We ran DFT (PBE) on Co substituting for Pd in PdTe2 (space group Pa-3) (1 in 8) and found that its a is 6.636 Å, its average nearest-neighbor distance at the 6-coordinate dopant site is 2.593 Å and its lattice volume change on a per-atom basis is -1.860 %. When ordered In$_{0.8}$Al$_{0.2}$P (space group Cm, No. 8) is calculated with DFT (PBE), the a is 7.173 Å, the unit-cell edge length b is 4.142 Å and the c-axis length is 17.08 Å. When calcite-type ferric borate is calculated with DFT (PBEsol), the a is 4.612 Å and the c-axis length is 14.32 Å. Measurements on it find a = 4.626, c = 14.493 Å (rhombohedral calcite structure, single crystal). When Cs$_2$Al$_2$As$_2$O$_7$ (space group Imm2, No. 44) is calculated with r2SCAN meta-GGA, the a is 5.490 Å, the unit-cell edge length b is 10.04 Å, the c-axis length is 8.909 Å, the density is 3.932 g/cm3, the mean nearest-neighbour distance is 1.967 Å and the mean Cs–neighbor distance (5 nearest neighbors) is 3.179 Å. When S substituting for P in MoP (space group P3m1) (1 in 18) is calculated with r2SCAN meta-GGA, the a is 3.238 Å, the c-axis length is 3.179 Å, the average nearest-neighbor distance at the 6-coordinate dopant site is 2.454 Å and the lattice volume change on a per-atom basis is 0.016 %. When Hf$_2$TiCN$_2$ (space group I4/mmm, No. 139) is calculated with DFT (PBE), the a is 3.158 Å, the c-axis length is 13.71 Å, the density is 10.80 g/cm3, the mean nearest-neighbour distance is 2.213 Å and the shortest nearest-neighbor distance is 2.191 Å. When ThCu$_2$H$_2$ (space group P6/mmm, No. 191) is calculated with r2SCAN meta-GGA, the a is 4.238 Å and the c-axis length is 3.945 Å. We ran DFT (PBE) on ordered Si$_{0.625}$Ge$_{0.375}$ (space group P-43m, No. 215) and found that its a is 5.565 Å.